First-principles data

3C-barium ruthenate was studied in HSE06, where its magnetic moment equals 0.40 μB per atom. When it is measured, the saturation moment per atom is 0.16 μB (3C cubic perovskite).
Within BLYP, trigonal CrGeO6Sr2 in No. 164 is found to have a magnetic moment of 0.20 μB per atom.
Within PBEsol, hexagonal titanium monofluoride in No. 186 (P = 10 GPa) is found to have a magnetic moment of 0.38 μB per atom.
Within LDA (VWN), tetragonal B2Fe2Y in No. 139 is found to have a magnetic moment of 0.19 μB per atom.
tetragonal FeNiSiV in No. 119 (P = 16 GPa) was studied in PBE, where its magnetic moment equals 0.00 μB per atom.
hexagonal BiCo4In in No. 187 was studied in PBE, where its magnetic moment equals 0.68 μB per atom.
Within optB86b-vdW+U, trigonal Li2MnN2 in No. 164 (+1.5% [1-100] uniaxial strain) is found to have a magnetic moment of 0.60 μB per atom.
L10 FeNi in P4/mmm was studied in r2SCAN, where its magnetic moment equals 1.73 μB per atom. In experiments on Fe0.5Ni0.5 (alloy, Fm-3m), the saturation moment per atom is 1.65 μB (magnetisation).
LiMnF3 in R-3 (-0.5% biaxial strain in the (11-20) plane) was studied in PBEsol, where its magnetic moment equals 0.00 μB per atom.
SrNi2Ta2O9 in Cmc21 was studied in r2SCAN, where its magnetic moment equals 0.21 μB per atom.
YbMn2Sb2 in P-3m1 (-3% biaxial strain in the (0001) plane, other dimensions held) was studied in r2SCAN+rVV10 (remark: 4f moments left out), where its magnetic moment equals 0.00 μB per atom.
cubic VZr in No. 221 was studied in PBEsol+SOC, where its magnetic moment equals 0.00 μB per atom.
Within PBEsol, tetragonal BaFe2O6Pb in No. 123 (biaxial ε∥ = -1.6%, (001) plane) is found to have a magnetic moment of 0.70 μB per atom.
trigonal Co5Pd in No. 164 ([1-100] axis strained by -2.4%, remaining dimensions unchanged) was studied in PBEsol, where its magnetic moment equals 1.39 μB per atom.
WFe2 in P63/mmc was studied in RPBE (remark: doubtful), where its magnetic moment equals 0.38 μB per atom.
orthorhombic AgCoO2Rb in No. 66 was studied in PBE+U, where its magnetic moment equals 0.00 μB per atom.
Ni in Fm-3m was studied in r2SCAN, where its magnetic moment equals 0.74 μB per atom. In experiments on it, the saturation moment per atom is 0.6 μB (bulk value).
hexagonal manganese arsenide was studied in PBEsol, where its magnetic moment equals 1.45 μB per atom. As measured, MnAs (P63/mmc) has a saturation moment per atom of 1.7 μB (NiAs type).
Within PBE, orthorhombic FeTaV in No. 38 is found to have a magnetic moment of 0.20 μB per atom.
ScFe5 in P6/mmm was studied in LDA, where its magnetic moment equals 1.37 μB per atom.
anatase vanadium dioxide (in the NbO2 lattice) was studied in WC, where its magnetic moment equals 0.33 μB per atom.
Within PBE, rhombohedral Co7LiO8 in No. 166 is found to have a magnetic moment of 0.20 μB per atom.
Within r2SCAN, monoclinic F2FeO2Ru in No. 15 is found to have a magnetic moment of 0.00 μB per atom.
Within PW91+U, trigonal lanthanum ferrite in No. 156 is found to have a magnetic moment of 1.00 μB per atom. In the lab, LaFeO3 (orthorhombic perovskite, Pnma) shows a saturation moment per atom of 0.0088 μB (single crystal, in a saturating field, weak ferromagnetic moment of canted antiferromagnet).